Computed values

[LDA] selenium(IV) oxide in Pmc2_1, ε_biax = +2% in the (010) plane: atomic volume = 13 Å³/atom [expt.: unstrained SeO2 (P42/mbc): volume 14.65 Å³/atom (173 K, diffraction)]
[PBE+U] terbium gadolinium iron carbide (Tb2Gd2Fe3C6) in R-3m: atomic volume = 15 Å³/atom
[PBEsol] iron platinum nickel nitride (Fe2PtNiN) in P4/mmm: atomic volume = 11 Å³/atom
[r2SCAN+D3(BJ)] Sn2TeO6 in P-31m: atomic volume = 14 Å³/atom
[r2SCAN] zirconium ruthenium germanide (Zr2RuGe2) in P4/mbm, uniaxial strain ∥ [110]: -1%: atomic volume = 17 Å³/atom
[r2SCAN+D3(BJ)] C3H12InN in R3m (remark: doubtful: it relaxed to a cell whose proportions differ from the given one's by over 8%): atomic volume = 10 Å³/atom
[PET-OMAD-S (machine-learned potential)] molybdenum diarsenide in C2/m, ε_biax = +2.4% in the (001) plane: atomic volume = 17 Å³/atom [expt.: unstrained MoAs2 (C2): volume 16.77 Å³/atom (diffraction)]
[PBEsol] gold copper gallium sulfide (AuCu2GaS4) in C2: atomic volume = 19 Å³/atom
[HSE06] barium zirconium lead oxide (BaZrPbO5) in C2/c, ε_biax = +0.5% in the (100) plane: atomic volume = 17 Å³/atom
[r2SCAN+rVV10] manganese tribromide in R-3, AFM, alternating (0001) planes: atomic volume = 27 Å³/atom
[PET-OMat-S+D3(BJ) (machine-learned potential)] TiPdPb in F-43m: atomic volume = 20 Å³/atom
[PBEsol] HgZnSSe in P3m1: atomic volume = 24 Å³/atom
[PET-OMat-S (machine-learned potential)] Mg4MnSTe4 in I-4: atomic volume = 31 Å³/atom
[HSE06] bismuth trioxide in P-42_1c, uniaxial strain ∥ [110]: +1%: atomic volume = 18 Å³/atom [expt.: unstrained Bi2O3 (P-421c): volume 16.88 Å³/atom (diffraction)]
[SevenNet-0 (machine-learned potential)] Co-Ni compound Co2Ni in C2/m: atomic volume = 11 Å³/atom
[SevenNet-l3i5 (machine-learned potential)] W-Ru-Co compound WRu2Co in Pmm2: atomic volume = 14 Å³/atom